Calculations on CsLiTaNbO6 (space group R3m) with DFT-LDA yield a theoretical smallest direct gap of 2.520 eV.
With DFT-LDA, we obtain for MnAs (space group P6₃/mmc, hexagonal) a density of states within about 0.2 eV of the Fermi level of 0.843 states/eV per atom, a mean Fermi velocity of 3.157 10⁵ m/s, a spin polarisation near the Fermi level of -21.42 % and a largest spin moment on one atom of 2.212 μB. When MnAs (P63/mmc) is measured, the ordered moment is 3.3 μB (for Mn, at 4 K, by neutron diffraction).
With GGA-PBE, we obtain for rock-salt NaI a volume of 34.7 Å³ per atom. In experiments on it, the volume is 33.90 Å³/atom (diffraction).
With GGA-PBEsol, we obtain for TaMn₃Zn₄ (space group Cmmm, orthorhombic) (+0.75% (100) biaxial strain) a magnetic moment of 0.97 μB per atom.
Calculations on La₂NiLiSb₄ (space group P4̄m2, tetragonal) with GGA-PBE yield a density of states within about 0.2 eV of the Fermi level of 0.418 states/eV per atom.
With DFT-LDA, we obtain for marcasite-type CrSb₂ (remark: not the ground state) a formation energy of 0.18 eV per atom.
Calculations on PrYO₂F₂ (space group R3m, rhombohedral) with HSE06 hybrid DFT yield a largest spin moment on one atom of 1.897 μB.
Calculations on Pb2HgSe3 (space group P-3m1) with GGA-PBE yield a volume of 28.0 Å³ per atom.
With SCAN, we obtain for an atomically thin sheet of GeBi₂SeTe₃ (remark: doubtful) an ionization energy of 6.12 eV.
Calculations on WS3 (space group Pm-3m) (+2.4% biaxial strain in the (111) plane) with GGA-PBEsol (remark: doubtful) yield a lowest optical phonon at the zone centre (negative if imaginary) of 36.00 cm⁻¹.
With PET-OMat-S (machine-learned potential), we obtain for TaWC₂ (space group P4/mmm, tetragonal) a lowest optical phonon at the zone centre (negative if imaginary) of 58.95 cm⁻¹.
Calculations on Sc₃In₂Al₃N₈ (space group Cm, monoclinic) (Cm ordering, 67% unlike pairs) with revPBE (remark: doubtful: it includes the strain energy of another functional's geometry) yield an energy relative to the C2/m order with 33% unlike pairs of 36.99 meV/atom.